Computed values

Task: estimate the PBE+D3(BJ) result for WSSe [R3m].
Answer: ΔH_f -0.74 eV/atom

Q: What does PBEsol give for ordered PtGe₀.₂₅Si₀.₇₅ [Pm] (remark: doubtful: it includes the strain energy of another functional's geometry)?
A: The ΔH_f is -0.66 eV/atom.

Q: What does PBE give for Al₄P₂AsSb [Cm]?
A: The ΔH_f is -0.42 eV/atom.

Q: What does PBEsol give for NbC (columbium carbide) [F4̄3m]?
A: The ΔH_f is 0.03 eV/atom.
In the lab, NbC (fcc metal sublattice, Fm-3m) shows a formation enthalpy of -140 kJ/mol (298 K).

Task: estimate the WC result for TiSi [P63/mmc] (remark: doubtful: it includes the strain energy of another functional's geometry).
Answer: ΔH_f -0.41 eV/atom
As measured, TiSi (Pnma) has a formation enthalpy of -145 kJ/mol (direct reaction calorimetry).

Task: estimate the PBE result for GeSiCSn [P3m1].
Answer: ΔH_f 0.39 eV/atom

Task: estimate the LDA result for ZrHfSi₂O₈ [I4̄m2].
Answer: ΔH_f -3.59 eV/atom

Q: What does r2SCAN give for Mg₃As₂ (trimagnesium diarsenide) [Pn3̄m]?
A: The ΔH_f is -0.62 eV/atom.
When Mg3As2 (phase not stated) is measured, the formation enthalpy is -88.8 kcal/mol (298 K).